Simulation summary

According to DFT-r2SCAN, ErMo2Al4 (#139) has a ΔEf of -0.43 eV atom⁻¹.
At the r2SCAN+rVV10 level, Bi14Te13Se8 (#148) shows a rigidity modulus of 18 GPa and a modulus of elasticity in tension of 46 GPa.
At the r2SCAN+rVV10 level, HgSnBi2 (#122) shows a mean atomic volume of 37.9 Å³ per atom.
At the DFT-r2SCAN level, PbMgF6 (#148) shows a mean atomic volume of 13.7 Å³ per atom. Experimentally, it has a volume of 13.88 Å³/atom (diffraction).
At the r2SCAN+U level, La4MgMo2O12 (#2) shows a total magnetic moment per atom of 0.00 μB/atom.
At the DFT-r2SCAN level, LaNi2Cu3 (#191) shows a mean atomic volume of 14.7 Å³ per atom.
According to DFT-HSE06, Ce2InO2 (#139) (remark: the magnetic order is undecided) has a total magnetic moment per atom of 0.00 μB/atom.
At the DFT-r2SCAN level, the (101) surface of CaZn12 (I4/mmm) shows a surface energy γ of 0.92 J m-2.
According to a fit to the RPA's screening (on r2SCAN's bands), ZrSi2O6 (#15) has a screening wave vector of 1.37 Å⁻¹.
According to DFT-r2SCAN, Pd4Cu (#139) has a ΔEf of -0.04 eV atom⁻¹.
According to DFT-HSE06, CuIn5Te8 (#5) has a ΔEf of -0.44 eV atom⁻¹.
At the DFT-r2SCAN level, ScCu4Sn (#119) (treated as non-magnetic) shows a ΔEf of -0.21 eV atom⁻¹.
At the DFT-r2SCAN level, Ac4Pt3Te (#38) shows a mean atomic volume of 30.4 Å³ per atom.
According to DFT-r2SCAN, CrFeP (#62) has a total magnetic moment per atom of 0.00 μB/atom.
At the DFT-r2SCAN level, sulvanite-type copper tantalum sulfide (#215) shows a total magnetic moment per atom of 0.00 μB/atom.
At the DFT-r2SCAN level, the neutral point defect V_{Cu} in RbCuPdSe5 (#11) shows a change in total cell magnetization due to one vacancy of 0.00 Bohr magnetons.
At the DFT-r2SCAN level, HfNbO4 (C2/m) shows a total magnetic moment per atom of 0.00 μB/atom.
According to the study of a defect (r2SCAN, along one configuration coordinate), the point defect Cr_{P} in LaP7 (#14) has a defect emission linewidth (FWHM) at T = 300 K of 0.33 eV and a HR factor of the defect of 27.2.
According to r2SCAN+rVV10, HfZr4O (331) (#15) has a work function Φ of 3.19 eV.
According to DFT-r2SCAN, InGeO3 (P-31m) has a ρ of 5.35 g/cm3, a formation energy with respect to competing phases of 84 meV atom⁻¹ and a cohesive energy Ec of 4.60 eV atom⁻¹.
At the DFT-r2SCAN level, Sn5Se7 (#11) shows a ρ of 4.86 g/cm3, a formation energy with respect to competing phases of 25 meV atom⁻¹ and a cohesive energy Ec of 3.25 eV atom⁻¹.
According to the study of a defect (r2SCAN, against HSE06's band edges), Fe on Ge's site in Ge3N4 (P31c) has a mid-gap defect formation energy in the most favourable chemical-potential limit of 1.71 eV.
At the r2SCAN+rVV10 level, Li5AlSi2O8 (#7) shows a mean atomic volume of 9.6 Å³ per atom.
At the DFT-r2SCAN level, MgTi2Si2 (#127) shows a ρ of 3.71 g/cm3, a cohesive energy Ec of 4.59 eV atom⁻¹ and a total DOS at the Fermi energy of 0.763 per eV per atom.
According to DFT-r2SCAN, the (110) surface plane of barium iodate (Ba(IO3)2) (#15) (remark: about 0.7 eV more on a face of like energy) has a semilocal EA of 2.27 eV and an ionisation potential from a semi-local functional of 6.48 eV.
According to DFT-HSE06, olivine-type cadmium orthogermanate has a calculated Eg of 2.82 eV. Experiment gives it a band gap of 3.15 eV (indirect).
According to DD-RSH-CAM with spin-orbit coupling, chalcopyrite magnesium germanium arsenide has a calculated Eg of 1.64 eV.
At the DFT-r2SCAN level, Heusler Ru2MnSi (110) shows a non-dissociative H2O adsorption energy with the r2SCAN functional of -0.54 eV.
According to DFT-r2SCAN, ScZrMnCo3 (R3m) has a largest site-resolved magnetic moment of 2.92 Bohr magnetons, a saturation magnetization of 0.71 T, a magnitude of the spin polarization at the Fermi level of 34 % and a min(E_non-FM) − EFM of 64 meV per magnetic atom.
According to G0W0 with spin-orbit coupling, CdInSbTe (#160) has a calculated Eg of 0.57 eV.
At the DFT-r2SCAN level, Ca2Ni3Ga5 (#72) shows a ρ of 6.02 g/cm3, a formation energy with respect to competing phases of 35 meV atom⁻¹, a cohesive energy Ec of 3.72 eV atom⁻¹ and a total DOS at the Fermi energy of 0.43 per eV per atom.
According to vdW-DF3-opt2, CaBi2Se4 (#166) has a mean atomic volume of 28.1 Å³ per atom.